First-principles data

Measurements on BiTaO4 (P-1) find a band gap of 2.77 eV (powder, UV-visible diffuse reflectance) and a band gap of 3.06 eV (powder, UV-vis diffuse reflectance). At the HSE06 level, β-bismuth tantalate shows a computed E$_{g}$ (direct) of 4.20 eV and a computed E$_{g}$^SOC of 3.80 eV.